{"compound": "alpha-dipotassium ditelluride", "measured": "volume = 43.66 Å³/atom (diffraction)", "method": "r²SCAN+rVV10", "volume [Å³ per atom]": 41.9}
{"compound": "GaCuNb", "space_group": "Cmcm, No. 63", "method": "r2SCAN", "formation energy [eV per atom]": -0.32}
{"compound": "NaAuGe", "space_group": "Imm2", "method": "r2SCAN", "calculated band gap [eV]": 0.00}
{"compound": "MnGeO4H2", "space_group": "Fdd2, No. 43", "method": "r²SCAN+U", "volume [Å³ per atom]": 8.3}
{"compound": "BeMgO2", "space_group": "I-42d, No. 122", "method": "HSE06", "calculated band gap [eV]": 6.52}
{"compound": "CoInCm2O6", "space_group": "P2_1/c, No. 14", "method": "r2SCAN", "volume [Å³ per atom]": 12.1}
{"compound": "ordered Sn0.25Si0.75S2", "space_group": "P1, No. 1", "method": "DD-RSH-CAM with spin-orbit coupling", "calculated excess of the least direct gap over the band gap by DD-RSH-CAM [eV]": 0.06}
{"compound": "NbOI2", "space_group": "C2", "method": "rev-vdW-DF2", "density [g/cm³]": 5.56, "energy above competing phases [meV/atom]": -35}
{"compound": "FeLaKO3Br", "space_group": "P4/nmm, No. 129", "method": "r²SCAN+U+rVV10", "calculated band gap [eV]": 3.09}
{"compound": "Ru2ZrIn", "space_group": "Fm-3m", "method": "r2SCAN", "formation energy [eV per atom]": -0.45}
{"compound": "AlGaO3", "space_group": "R-3, No. 148", "measured": "AlGaO3 (alloy, R-3c): band gap = 6.45 eV (film, XPS energy-loss onset)", "method": "an optimally tuned hybrid with spin-orbit coupling", "calculated band gap [eV]": 7.22}
{"compound": "CoCaF4", "space_group": "P2/c, No. 13", "method": "r²SCAN+U", "volume [Å³ per atom]": 12.5}